First-principles data

PBE gives the (11-20) facet of In2GaAs2Sb (P3m1, trigonal) (8.6 Å film) a calculated band gap of 0.8 eV.
PW91 gives Pb2HfTiO6 (I4mm) a calculated band gap of 2.3 eV.
HSE06 gives a slab model of the (010) surface of CaMgSi (about 9 Å thick) a calculated band gap of 0.7 eV.
r2SCAN predicts that Mg3ZnTeSe3 (Imma, orthorhombic) has a calculated band gap of 1.0 eV.
GW (G₀W₀@PBE) predicts that ordered PbSe0.5S0.5 (P4/mmm, tetragonal) has a calculated band gap of 0.6 eV. Experimentally, PbSe0.5S0.5 (alloy, Fm-3m) has a band gap of 0.33 eV (300 K).
HSE06@PBE predicts that the (110) facet of zinc-blende CdTe (F-43m, cubic) (13.8 Å film) has a calculated band gap of 1.9 eV. Experimentally, bulk CdTe (F-43m) has a band gap of 1.44 eV (298 K).
r2SCAN gives the (10-10) facet of TiCrSb2 (P-3m1, trigonal) (14.0 Å film) (remark: doubtful) a calculated band gap of 0.0 eV.
PBEsol predicts that the (010) surface of Y2Sc3N5 (Immm) (4.7 Å film) has a calculated band gap of 0.4 eV.
PBE0 gives rock-salt ScN a calculated band gap of 1.6 eV. In experiments on it, the band gap is 0.9 eV.
LDA gives W2S3Se (Cm) a calculated band gap of 0.8 eV.
r2SCAN gives the (010) facet of CaAg (Cmcm, orthorhombic) (22.8 Å film) a calculated band gap of 0.0 eV.
PBEsol predicts that tetragonal Sr2MgMoO6 has a calculated band gap of 2.2 eV. Experiment gives it a band gap of 2.7 eV (powder, diffuse reflectance).
PBEsol predicts that the (100) facet of CaMnFeAs2 (I-4m2, tetragonal) (5.7 Å film) has a calculated band gap of 0.0 eV.
PBE predicts that the (110) surface of IrPt3 (P4/mmm) (4.0 Å film) has a calculated band gap of 0.0 eV.
r2SCAN predicts that the (11-20) facet of Ce2NAs (R-3m, rhombohedral) (3.8 Å film) has a calculated band gap of 0.0 eV.
LDA gives an atomically thin sheet of orthorhombic GeS (1 layer) a calculated band gap of 1.5 eV. Measurements on GeS (Pnma) find a band gap of 1.6 eV (nanostructure, 60 layers, absorption edge).